Calculated properties

compound, symmetry, case, method, remark, result, experiment
Lu2NiIn2Sn4, Cmmm, "(130) surface, no spin", r²SCAN, -, surface energy 0.88 J/m2, -
D024 ZrPt3, "P63/mmc, hexagonal", -, the RPA on formation and cohesion (on r2SCAN's orbitals), -, cohesive energy by the RPA 6.78 eV per atom, -
monoclinic YAu4P2F, "C2/m, monoclinic", -, r2SCAN+rVV10, -, formation energy -0.92 eV/atom, -
monoclinic Ca3Hf2Ge, "Pc, monoclinic", -, r²SCAN, -, density 4.92 g/cm³; energy above competing phases 71 meV/atom; cohesive energy 4.10 eV/atom; states at Fermi level 0.45 per eV per atom, -
orthorhombic GeSe, -, -, r2SCAN+rVV10, -, computed band gap 1.03 eV, "band gap = 1.0 eV (single crystal, optical absorption)"
monoclinic Cr4Sb2P3, "C2/m, monoclinic", -, r2SCAN+rVV10, the magnetic order is undecided, largest atomic moment 2.82 μB; magnetisation 0.43 T; size of the spin polarisation at Fermi level 32 %; lead of parallel spins over the best other order -64 meV per magnetic atom, -
monoclinic Ge2TeS6, "P21, monoclinic", -, r2SCAN+rVV10, -, density 3.38 g/cm³; energy above competing phases 48 meV/atom; cohesive energy 3.45 eV/atom, -
monoclinic Pt2TiSiS6, "C2/m, monoclinic", -, r2SCAN+rVV10, -, magnetic moment 0.00 μB/atom, -
GaTi2SbO8, P21/c, -, r2SCANh, -, formation energy -2.56 eV/atom, -
monoclinic YV2O5, "P21/c, monoclinic", -, r2SCAN+U, -, computed least direct gap 1.20 eV, -
CuMnRhO4, Imma, -, HSE06+D3, -, formation energy -1.13 eV/atom, -
triclinic Y6TiF22, "P-1, triclinic", -, r2SCAN+rVV10, -, volume 12.9 Å³/atom, -